With HSE06, we obtain for trigonal CsPbTlCl6(11-20) surface in P312 (3.6 Å thick layer) a theoretical energy gap of 3.75 eV.
With HSEsol, we obtain for rhombohedral indium sesquitelluride(10-11) surface in R-3c (12.2 Å thick layer) a theoretical energy gap of 0.86 eV. In the lab, bulk In2Te3 (F-43m) shows a band gap of 1.0 eV (298 K).
Calculations on a two-dimensional crystal of hexagonal PbAt2 in P6_3mc (4-layer slab) with HSE06 yield a theoretical energy gap of 2.25 eV.
Calculations on monoclinic lead(II) titanate in P2_1/m with HSE06+D3 yield a theoretical energy gap of 3.21 eV.
With HSE06, we obtain for scheelite-type scandium orthovanadate(001) surface in I4_1/a (5.3 Å thick layer) a theoretical energy gap of 4.71 eV. Experiment gives bulk ScVO4 (I41/amd) an optical gap of 3.49 eV (77 K, lowest band of the luminescence excitation spectrum).
With HSE06, we obtain for tetragonal ZrTiSi(001) surface in I4/mmm (14.7 Å thick layer) a theoretical energy gap of 0.00 eV.
Calculations on the (001) surface of MgFe4Sn6 in I-42m (9.5 Å film) with HISS yield a theoretical energy gap of 0.00 eV.
With v2-sregTM, we obtain for the (110) surface of Sc2Zr2Ag in I4/mmm (4.5 Å film) a theoretical energy gap of 0.00 eV.